Calculated properties

| crystal | space group | system | functional | remark | result | experiment |
|---|---|---|---|---|---|---|
| SiO₂ | Pna2₁ | - | HSE06@PBE | - | calculated widest gap near the Fermi level 7.430 eV; calculated gap between filled and empty levels 7.430 eV | SiO2 (quartz, P3121): band gap = 9.0 eV (approximate) |
| NbKO₃ | Pm | - | DFT-PBE | - | calculated widest gap near the Fermi level 1.597 eV; calculated gap between filled and empty levels 1.597 eV | - |
| CsH2PO4 | P21/m | - | rev-vdW-DF2 | - | calculated widest gap near the Fermi level 5.177 eV; calculated gap between filled and empty levels 5.177 eV | - |
| Ti₂ZrPb₃O₉ | P4mm | Au-on-Pb substitution (site 3 of 3), substitution level 1/6 | DFT-HSE06 | doubtful | calculated widest gap near the Fermi level 1.833 eV | - |
| Ge₇Si₅ | P1 | - | GFN1-xTB (tight binding) | - | calculated widest gap near the Fermi level 0.255 eV; calculated gap between filled and empty levels 0.255 eV | - |
| MoSeS | P3̄m1 | - | SCAN | - | calculated widest gap near the Fermi level 0.692 eV; calculated gap between filled and empty levels 0.692 eV | MoSeS (P3m1): optical gap = 1.78 eV (film, 1 layer, 0 K, photoluminescence of the neutral exciton) |
| SiGeN2O | P21 | F substituting for O, 25% F | DFT-r2SCAN | - | calculated widest gap near the Fermi level 1.561 eV; calculated gap between filled and empty levels 1.126 eV | - |
| vacancy-ordered double perovskite PtCs₂Cl₆ | - | neutral missing Pt atom, cell size N_atoms = 36 | DFT-HSE06 | - | calculated widest gap near the Fermi level 2.367 eV; calculated gap between filled and empty levels 2.367 eV; net spin moment of the cell 4 μB; largest spin moment on one atom 0.636 μB | undoped PtCs2Cl6 (Fm-3m): optical gap = 2.16 eV (powder) |